With DFT (r2SCAN), we obtain for PaPt3 (P63/mmc) a formation energy from the elements of -1.1 eV per atom.
With DFT (r2SCAN), we obtain for BaAg3Cd2 (P6/mmm) a formation energy from the elements of -0.2 eV per atom.
Calculations on pseudobrookite-type Sc2TiO5 with DFT (r2SCAN) yield a formation energy from the elements of -3.7 eV per atom.
With DFT (r2SCAN), we obtain for TmZrN2 (R-3m) a formation energy from the elements of -2.1 eV per atom.
Calculations on MgTc (Pm-3m) with r2SCAN+rVV10 yield a formation energy from the elements of 0.5 eV per atom.
With DFT (r2SCAN), we obtain for Ba2PCl (R-3m) a formation energy from the elements of -2.0 eV per atom.
Calculations on ordered CuIn0.5Al0.5Te2 (I-4) with hybrid DFT (HSE06) yield a formation energy from the elements of -0.5 eV per atom.
Calculations on ScSe (P63/mmc) with r2SCAN+rVV10 yield a formation energy from the elements of -1.8 eV per atom.
Calculations on ScRhSi (Pnma) (spin polarization neglected) with DFT (r2SCAN) yield a formation energy from the elements of -1.2 eV per atom.
With r2SCAN+rVV10, we obtain for CoSeO4·H2O (C2/c) a formation energy from the elements of -1.0 eV per atom.
With r2SCAN+U, we obtain for AgMnVO4 (Pnma) a formation energy from the elements of -1.9 eV per atom.
With HSE06+D3, we obtain for MgB4 (Pnma) a formation energy from the elements of -0.2 eV per atom. As measured, it has a formation enthalpy of -105.02 kJ/mol (powder, 298.15 K, equilibrium pressure).
With DFT (r2SCAN), we obtain for V4Zn5 (I4/mmm) a formation energy from the elements of -0.1 eV per atom.
With DFT (r2SCAN), we obtain for Sr2Ga6O11 (Pnnm) a formation energy from the elements of -2.4 eV per atom.
With DFT (r2SCAN), we obtain for Sr2PdO4 (I4/mmm) a formation energy from the elements of -2.0 eV per atom.
Calculations on TlSnI3 (Cmcm) with hybrid DFT (HSE06) yield a formation energy from the elements of -0.6 eV per atom.
With DFT (r2SCAN), we obtain for AuCu3-type YPd3 a formation energy from the elements of -0.9 eV per atom. In experiments on it, the formation enthalpy is -316 kJ/mol (direct synthesis calorimetry).
Calculations on RbZnBr3 (Cmc21) with r2SCAN+rVV10 yield a formation energy from the elements of -1.4 eV per atom.
With r2SCAN+rVV10, we obtain for SrSn3Te4 (Pm) a formation energy from the elements of -0.7 eV per atom.
With DFT (r2SCAN), we obtain for Y5Mg4Ru4 (I4/mmm) a formation energy from the elements of -0.2 eV per atom.
With DFT (r2SCAN), we obtain for Na2SrCl4 (Cmcm) a formation energy from the elements of -2.4 eV per atom.
Calculations on BiTiNbO6 (P1) with r2SCAN+rVV10 yield a formation energy from the elements of -2.7 eV per atom.
Calculations on BaCaSn (Pnma) with hybrid DFT (HSE06) yield a formation energy from the elements of -0.8 eV per atom.
Calculations on HfTaN2 (P4/mmm) with DFT (r2SCAN) yield a formation energy from the elements of -1.4 eV per atom.
With r2SCAN+rVV10, we obtain for TaNi4Al3 (P4/mmm) a formation energy from the elements of -0.5 eV per atom.
With r2SCAN+rVV10, we obtain for In4SnSe8 (R3m) a formation energy from the elements of -0.6 eV per atom.
Calculations on Bi2Fe4O9 (Pbam) with DFT (r2SCAN) yield a formation energy from the elements of -1.6 eV per atom.
With r2SCAN+rVV10, we obtain for Sc5GaTe4 (I4/m) a formation energy from the elements of -1.2 eV per atom.
With DFT (r2SCAN), we obtain for AgCuHgSiTe4 (I-4) a formation energy from the elements of -0.1 eV per atom.
With r2SCAN+rVV10, we obtain for BiCu3Se4 (I-42m) a formation energy from the elements of -0.2 eV per atom.
With r2SCAN+rVV10, we obtain for Cs2NaBiBr6 (Fm-3m) a formation energy from the elements of -1.6 eV per atom.
Calculations on W3Mn2 (P4/mmm) with DFT (r2SCAN) yield a formation energy from the elements of 0.2 eV per atom.